DFT results

formula & space group & case & functional & remark & volume [Å³ per atom] & experiment \\
\hline
Ga$_{6}$P$_{2}$AsSb$_{3}$ & P3m1, No. 156 & uniaxial strain ε = +2.4% along [0001] & PBEsol & - & 25.0 & - \\
GaBNAs & P$\bar{6}$m2, No. 187 & (0001) in-plane biaxial strain of -1% & LDA & - & 15.2 & - \\
CdZnSSe & P3m1, No. 156 & (0001) in-plane biaxial strain of -1.6% & r²SCAN & - & 23.6 & - \\
SnSe$_{2}$ & P2$_{1}$, No. 4 & - & r2SCAN+SOC & - & 33.9 & SnSe2 (P-3m1): volume 25.73 Å³/atom (diffraction) \\
CaCu$_{4}$Bi$_{2}$ & R$\bar{3}$m, No. 166 & - & PBEsol & - & 19.0 & - \\
HfTaZnGa & I$\bar{4}$m2, No. 119 & - & r²SCAN & - & 16.8 & - \\
Hf$_{2}$ZrN$_{2}$ & R$\bar{3}$m, No. 166 & - & OFR2 & - & 13.9 & - \\
Mo$_{3}$Cu & P2/m, No. 10 & - & r²SCAN & - & 14.8 & - \\
SrCaSb & I4/mmm, No. 139 & under 2 GPa & PBEsol & - & 31.7 & - \\
orthorhombic LaTaO$_{4}$ & - & uniaxial strain ε = +1% along [010] & r²SCAN & - & 13.8 & unstrained LaTaO4 (Cmc21): volume 13.61 Å³/atom (diffraction) \\
BaNiO3 & P6_3mc & uniaxially strained by +2.4% along [1-100] & r²SCAN & doubtful & 13.4 & unstrained BaNiO3 (P63mc): volume 13.20 Å³/atom (diffraction) \\
LiC$_{2}$O$_{2}$ & C2/m, No. 12 & (010) in-plane biaxial strain of -1% & HISS & - & 10.9 & - \\
CrB-type ScGa & - & - & PBEsol & doubtful: two programs disagree under PBEsol & 19.4 & volume 19.98 Å³/atom (diffraction) \\
In2S3 & C2/m & - & optB88-vdW & - & 23.9 & In2S3 (R-3c): volume 21.83 Å³/atom (diffraction) \\
TaInS$_{2}$ & P$\bar{6}$m2, No. 187 & - & HSEsol & - & 19.9 & - \\
Ga$_{3}$Al$_{2}$Bi$_{5}$ & I$\bar{4}$m2, No. 119 & - & PBEsol & - & 31.9 & - \\
NaBe4As3 & R-3m & - & PET-MAD-S 1.6 (machine-learned potential) & - & 15.8 & - \\
CsCl-type CoSi & Pm$\bar{3}$m, No. 221 & - & PET-OMat-S (machine-learned potential) & - & 10.8 & - \\
Cu$_{2}$CdSnSe$_{2}$S$_{2}$ & Fmm2, No. 42 & - & BLYP & - & 25.6 & - \\
B$_{4}$AlSb$_{3}$As$_{2}$ & Imm2, No. 44 & - & HSE06 & - & 17.9 & - \\
Bi2Sn3P6 & R3m & - & r²SCAN & - & 22.6 & - \\
HgMg$_{3}$S$_{2}$Se$_{2}$ & Pmm2, No. 25 & - & PET-OMat-S (machine-learned potential) & - & 25.9 & - \\
V$_{6}$IrGa & Pm$\bar{3}$, No. 200 & - & PBEsol & - & 13.2 & - \\
monoclinic Cu$_{2}$SiS$_{3}$ & - & uniaxial strain ε = +3.6% along [001] & PET-MAD-S 1.6 (machine-learned potential) & - & 17.7 & - \\
Mg$_{5}$Y & Cmmm, No. 65 & - & MEAM (force field) & - & 24.1 & - \\
ZrMoSi & Fmmm, No. 69 & - & r²SCAN & - & 16.4 & - \\
In$_{2}$Ga$_{2}$AlAs$_{5}$ & I$\bar{4}$m2, No. 119 & - & PET-OMat-S (machine-learned potential) & - & 26.0 & - \\
Sr$_{2}$Ag$_{6}$AlGa$_{3}$ & P$\bar{6}$m2, No. 187 & - & PET-OMat-S (machine-learned potential) & - & 21.3 & - \\
FeAuF$_{6}$ & R$\bar{3}$, No. 148 & (10$\bar{1}$0) in-plane biaxial strain of -1.6% & MACE-MPA-0 (machine-learned potential) & - & 16.0 & - \\
Nb$_{2}$Tl & I4/mmm, No. 139 & - & r²SCAN & - & 19.7 & - \\
CaMgIn$_{2}$ & Fm$\bar{3}$m, No. 225 & - & SevenNet-l3i5 (machine-learned potential) & - & 25.7 & - \\
FrLuTe$_{2}$ & P6$_{3}$/mmc, No. 194 & - & r²SCAN & - & 39.2 & - \\